Within a photovoltaic cell's simulation (drift-diffusion, with HSE06's gap and AMSET on r2SCAN's bands), monoclinic Rb$_5$K$_4$Pt$_2$C$_4$I$_5$ (space group C2) is found to have a photovoltaic efficiency η in sunlight of 14.2 %, a solar cell fill factor in sunlight of 74 %, a short-circuit current per unit incident power under solar illumination of 304 mA/W and a Voc (solar illumination) of 0.63 V.
The (3 3 1) face of cubic Mn$_2$NbGa (space group Fm$\bar{3}$m) was studied in r2SCAN+rVV10, where its γ$_{surf}$ equals 2.13 J m⁻².
BaMgMoO5 (space group P-1) was studied in DFT-r2SCAN, where its calculated band gap E$_g$ equals 2.71 eV.
rhombohedral HfZr$_2$C (space group R3m) was studied in DFT-r2SCAN, where its ρ$_{calc}$ equals 8.34 g/cc, its energy relative to competing phases equals 39 meV/atom, its E$_{coh}$ equals 6.87 eV atom⁻¹ and its D(E$_F$) equals 0.53 per eV per atom.
tetragonal FeF$_3$ (space group P4$_2$/mnm) was studied in r2SCAN+U, where its bulk modulus B$_0$ equals 49 GPa. As measured, FeF3 (R-3c) has a bulk modulus of 14 GPa (time-of-flight neutron powder diffraction to 8.28 GPa).
ZnMn2SiS5 (space group P21/c) was studied in r2SCAN+rVV10, where its mean atomic volume equals 19.3 Å^3/atom.
Within PBEsol with the coupling to phonons, TiMn2 (space group P63/mmc) is found to have a Sommerfeld constant γ of 16.33 mJ/(mol K²).
orthorhombic Sc$_2$Te$_2$S (space group Fdd2) was studied in r2SCAN+rVV10, where its ρ$_{calc}$ equals 4.69 g/cc and its E$_{coh}$ equals 4.95 eV atom⁻¹.
monoclinic AuRuO$_3$ (space group C2/m) was studied in DFT-r2SCAN, where its mean atomic volume equals 14.6 Å^3/atom.
CoAs (space group Pnma) was studied in DFT-r2SCAN, where its bulk modulus B$_0$ equals 162 GPa. As measured, CoAs (Pnma) has a bulk modulus of 123 GPa (MnP-type orthorhombic, high-pressure diffraction).
CaTiNb2N5 (space group Cmcm) was studied in DFT-r2SCAN, where its mean atomic volume equals 11.4 Å^3/atom.
Within DFT-HSE06, trigonal Mg$_2$Fe$_2$Tc$_2$O$_9$ (space group P$\bar{3}$c1) is found to have a calculated minimum direct energy gap of 2.74 eV, a ρ$_{calc}$ of 5.35 g/cc and an energy relative to competing phases of 22 meV/atom.
Within DFT-r2SCAN, tetragonal CaC$_2$ (space group P4$_2$/mnm) is found to have a ρ$_{calc}$ of 2.49 g/cc, an energy relative to competing phases of 257 meV/atom, an E$_{coh}$ of 5.75 eV atom⁻¹ and a D(E$_F$) of 0.42 per eV per atom. Experiment gives CaC2 (triclinic) a density of 2.2 g/cm³ (pycnometric).
orthorhombic V$_2$ZnSn$_2$ (space group Pcc2) was studied in DFT-r2SCAN, where its largest site-resolved magnetic moment equals 2.08 μB, its magnetisation μ$_{0M}$ equals 0.00 T and its modulus of the electron spin polarization P(E$_F$) equals 0.00 %.
FeVSiO5 (space group C2/c) was studied in r2SCAN+U, where its energy of the lowest non-altermagnetic order relative to the lowest altermagnetic order equals 0.0 meV per magnetic atom.
Within DFT-r2SCAN, monoclinic MnAl$_3$Ge (space group P2$_1$) is found to have a formation enthalpy of -0.09 eV atom⁻¹.
Within r2SCAN+rVV10, the (1 1 0) face of orthorhombic CNCl (space group Pmmn) is found to have an ionization potential of 7.96 eV.
Within DFT-r2SCAN, orthorhombic MoFe$_3$Al$_6$Si$_2$ (space group C222) is found to have a bulk modulus B$_0$ of 140 GPa.
The (0 0 1) face of orthorhombic ScVIr$_5$SnB$_2$ (space group Pmc2$_1$) was studied in DFT-r2SCAN, where its γ$_{surf}$ equals 2.15 J m⁻².
monoclinic K$_3$CoTa$_4$Si$_2$O$_{17}$ (space group C2/m) was studied in DFT-r2SCAN, where its ρ$_{calc}$ equals 6.80 g/cc, its energy relative to competing phases equals 79 meV/atom and its E$_{coh}$ equals 6.35 eV atom⁻¹.
The (1 2 3) face of tetragonal Tl$_9$BiTe$_6$ (space group I4/m) was studied in r2SCAN+rVV10, where its γ$_{surf}$ equals 0.37 J m⁻².
defect stannite ZnGa$_2$Se$_4$ was studied in r2SCAN+rVV10, where its net magnetization equals 0.00 Bohr magnetons per atom.
Within DFT-r2SCAN, hexagonal Co$_2$GaGe (space group P$\bar{6}$m2) is found to have a bulk modulus B$_0$ of 158 GPa.
Within r2SCANh, rhombohedral SrO (space group R3m) is found to have a formation enthalpy of -2.74 eV atom⁻¹. As measured, SrO (Fm-3m) has a formation enthalpy of -592 kJ/mol, or -3.068 eV/atom (298 K, Kubaschewski thermochemical tables).
Within DFT-r2SCAN, triclinic Th$_3$Mo$_2$Os$_5$ (space group P$\bar{1}$) is found to have a ρ$_{calc}$ of 15.95 g/cc, an energy relative to competing phases of 76 meV/atom, an E$_{coh}$ of 7.11 eV atom⁻¹ and a D(E$_F$) of 0.72 per eV per atom.
Within DFT-r2SCAN, trigonal Mg$_2$ZrAu (space group P3) is found to have a formation enthalpy of -0.37 eV atom⁻¹.
Within DFT-r2SCAN, orthorhombic La$_3$AgO$_5$ (space group Pnma) is found to have a ρ$_{calc}$ of 6.25 g/cc, an energy relative to competing phases of 40 meV/atom and an E$_{coh}$ of 6.28 eV atom⁻¹.
MnCo (space group Imma) was studied in DFT-r2SCAN, where its bulk modulus B$_0$ equals 139 GPa.
Within r2SCAN+DMFT at 600 K with U = 4 eV and J = 0.53 eV, cubic BaTcO$_3$ (space group Pm$\bar{3}$m) (u: 4.0, j: 0.53, double counting: following, bands: r2scan, kelvin: 600) is found to have a magnetic-ion contribution to the states at the poorer edge of the DMFT gap (0 if there is no gap or a wide band sets it) of 69 %.
Within r2SCAN+U, BiFe3O6 (space group Pc) is found to have a largest site-resolved magnetic moment of 3.92 μB, a magnetisation μ$_{0M}$ of 0.00 T and an E(lowest non-FM order) − E(FM) of -219 meV per magnetic atom.
Within DFT-r2SCAN, Rb2CuVO4 (space group Pnma) is found to have a formation enthalpy of -2.06 eV atom⁻¹.
Within DFT-r2SCAN, ZnScO2 (space group P3m1) is found to have a formation enthalpy of -2.71 eV atom⁻¹.